Simulation summary

Q: What does HSE give for GeNi₃Se₄ [Amm2]?
A: The computed electronic band gap is 0.0 eV.

Task: estimate the GGA-PBEsol result for Fe₂Se₂Tl [I4/mmm].
Answer: computed electronic band gap 0.0 eV

Q: What does HISS give for the (010) face of Cs₂PdSb₂ [Cmcm] (15.1 Å thick layer) (remark: doubtful: the k-points may have missed a band edge, or a crossing of bands)?
A: The computed electronic band gap is 1.4 eV.

Q: What does HSE give for AuCa₂Pd [P2₁/m]?
A: The computed electronic band gap is 0.0 eV.

Task: estimate the LDA result for the (11-20) surface of Sc2SbSe [P-6m2] (3.9 Å film).
Answer: computed electronic band gap 0.0 eV

Q: What does HSE give for the (101̄0) face of BaRh₂Sn [P6₃/mmc] (7.9 Å thick layer)?
A: The computed electronic band gap is 0.0 eV.

Task: estimate the HISS result for the (010) face of LaN₂OTa [Pbcm] (11.2 Å thick layer).
Answer: computed electronic band gap 3.1 eV
When bulk LaN2OTa (alloy, C2/m) is measured, the band gap is 1.9 eV (optical measurement).

Task: estimate the PBEsol+DMFT result for the (10-10) surface of CoPt5 [P-62m] (12.3 Å film).
Answer: computed electronic band gap 0.0 eV